Formula & Symmetry & Case & experiment & Functional & Atomic volume [Å³/atom] \\
\hline
Hg4Al & Immm, orthorhombic & - & - & PBEsol & 21.9 \\
Ta5Au & C2/m, monoclinic & - & - & r2SCAN+rVV10 & 17.7 \\
TiO2 & Pna21, orthorhombic & -1% uniaxial strain along [010] & unstrained TiO2 (P42/mnm): volume = 10.41 Å³/atom (diffraction) & PET-OMAD-S (machine-learned potential) & 24.1 \\
FeSi2 & P4/mmm & -2% uniaxial strain along [001] & unstrained FeSi2 (P4/mmm): volume = 12.47 Å³/atom (diffraction) & PET-OMat-S (machine-learned potential) & 12.4 \\
LiO2Cl & Cmcm, orthorhombic & - & LiO2Cl (P42/ncm): volume = 14.35 Å³/atom (293 K, diffraction) & r2SCAN+D4 & 13.7 \\
Sr2SSe & P4/mmm, tetragonal & - & - & PET-OMat-S+D3(BJ) (machine-learned potential) & 28.5 \\
marcasite-type RuAs2 & - & - & volume = 16.61 Å³/atom (diffraction) & r²SCAN & 16.9 \\
CsRbBr2 & R-3m & - & - & PET-OMAD-S (machine-learned potential) & 43.1 \\